LaLuO3 in C2/m by PBE -> cell volume per atom 14.8 A^3/atom
A15 GaMo3 in No. 223, +1.5% uniaxial strain along [001] by PET-OMat-S (machine-learned potential) -> cell volume per atom 15.4 A^3/atom [experimental value: unstrained GaMo3 (Pm-3n): volume = 15.11 Å³/atom (300 K, diffraction)]
As2In4NP in No. 8, +2% biaxial strain in the (001) plane by PBE -> cell volume per atom 25.4 A^3/atom
Au3Rb3Sb2 in No. 166, -0.75% uniaxial strain along [0001] by PET-OMAD-S (machine-learned potential) -> cell volume per atom 31.9 A^3/atom [experimental value: unstrained Au3Rb3Sb2 (R-3m): volume = 32.49 Å³/atom (diffraction)]
Cd3S4Zn in No. 8, -2.4% uniaxial strain along [100] by r2SCAN -> cell volume per atom 23.7 A^3/atom
Co2GeSi in P21 by PET-OMat-S (machine-learned potential) -> cell volume per atom 11.7 A^3/atom
Ge3Si in No. 115, +2.4% biaxial strain in the (001) plane by Tersoff (force field) -> cell volume per atom 22.6 A^3/atom
Rh2SnV in No. 139, +1% biaxial strain in the (001) plane by PBEsol -> cell volume per atom 15.0 A^3/atom [experimental value: unstrained Rh2SnV (I4/mmm): volume = 15.04 Å³/atom (diffraction)]
MgZnO2 in Pmn21 by SevenNet-l3i5 (machine-learned potential) -> cell volume per atom 12.3 A^3/atom
CNTaTi in No. 123 by PBE -> cell volume per atom 10.5 A^3/atom
wurtzite zinc monoselenide, -1.5% biaxial strain in the (0001) plane by PBE -> cell volume per atom 23.8 A^3/atom [experimental value: unstrained ZnSe (P63mc): volume = 22.39 Å³/atom (diffraction)]
ZrPtS4 in P2/m, -3% biaxial strain in the (100) plane by LDA -> cell volume per atom 18.1 A^3/atom